| crystal | space group | case | experiment | theory | remark | calculated bandgap energy [eV] |
|---|---|---|---|---|---|---|
| Ag$_7$Au intermetallic | #12 | in the Ag$_7$Cu lattice | - | HSE | - | 0.00 |
| MgScIr$_4$ intermetallic | #216 | - | - | HSE | - | 0.00 |
| CuCo2Sn2 | Pmma | - | - | PBEsol+DMFT | - | 0.00 |
| titanium palladium silicide TiPdSi | #189 | - | - | HSEsol | - | 0.00 |
| cobalt silver palladium antimonide Co$_3$AgPd$_2$Sb$_6$ | #148 | - | - | GGA-PBEsol | - | 0.00 |
| As$_3$F$_3$In$_2$Sc$_2$ | #5 | in the Sc$_2$In$_2$P$_3$F$_3$ lattice | - | r²SCAN | - | 0.34 |
| Co$_2$PdAl$_4$ intermetallic | #44 | - | - | r²SCAN | - | 0.00 |
| Ti$_3$Co$_2$Cu intermetallic | #123 | - | - | r²SCAN | - | 0.00 |
| Sn2GeTe6 | P-3m1 | - | - | TPSS | - | 0.00 |
| C$_5$H$_8$Te$_3$ | #15 | under 6 GPa pressure | - | r²SCAN+rVV10 | - | 0.36 |
| silver gold bromide AgAuBr$_4$ | #12 | - | - | PBE0-1/3 | - | 2.20 |
| Mg$_4$SSe$_2$Te | #25 | under 2 GPa pressure | - | PBE0@PBE | - | 3.52 |
| PbMgSe2 | Pmc21 | - | - | HSE | - | 2.40 |
| rubidium titanium fluoride Rb$_2$TiF$_5$ | #123 | - | - | r²SCAN | - | 0.00 |
| Be$_8$HfTa$_3$ intermetallic | #69 | - | - | SCAN+rVV10 | - | 0.00 |
| C$_2$Ge$_3$Si$_3$ | #25 | -3.6% axial strain along [001] at fixed cross-section | - | GGA-PBEsol | - | 0.00 |
| magnesium silver aluminum selenide MgAgAlSe$_3$ | #8 | - | - | r²SCANh | - | 1.92 |
| Sc2FeVO6 | R3 | -1.6% biaxial strain in the (0001) plane | - | GGA-PBEsol | doubtful | 0.00 |
| Kr | Fm-3m | at 3 GPa | Kr (solid) at ambient pressure: band gap = 11.6 eV (direct) | B3LYP | - | 9.17 |
| Mo$_2$S$_4$Se$_2$V | #156 | - | - | optB88-vdW | - | 0.00 |
| LaCmBr$_3$Cl$_3$ | #174 | uniaxial strain ε = +1.5% along [11$\bar{2}$0] | - | HSE | - | 4.92 |
| Re$_7$Fe intermetallic | #225 | - | - | HSE | - | 0.00 |
| magnesium tin selenide Mg$_4$SnSe$_5$ | #166 | shear strain of +2.25% between the [0001] and [11$\bar{2}$0] directions | - | r²SCAN+D3(BJ) | - | 1.22 |
| α-Al$_4$C$_4$Si | - | under 3 GPa pressure | Al4C4Si (hexagonal, P63mc) at ambient pressure: band gap = 2.4 eV (single crystal, UV-Vis-NIR transmittance) | HSE | - | 1.96 |
| 2H-MoTe2 | P63/mmc | - | band gap = 1.0 eV (indirect, bulk) | SCAN | - | 0.91 |
| AsB$_2$N | #156 | - | - | optB88-vdW | - | 0.00 |
| barium strontium magnesium silicide BaSrMg$_2$Si$_2$ | #99 | - | - | BEEF-vdW | - | 0.00 |
| YZnSn intermetallic | #194 | - | - | HSE | - | 0.00 |
| C$_2$H$_7$N$_3$O$_2$ | #2 | - | - | DD-r²SCANH | - | 7.27 |
| Cu$_2$MnS$_3$SeSi | #8 | - | - | evGW0@r²SCAN | - | 2.22 |
| TiPt$_3$Al$_5$ intermetallic | #44 | uniaxial strain ε = +2% along [100] | - | r²SCAN | - | 0.00 |
| L12 CrPt$_3$ | - | (110) in-plane biaxial strain of +3% | - | BEEF-vdW | - | 0.00 |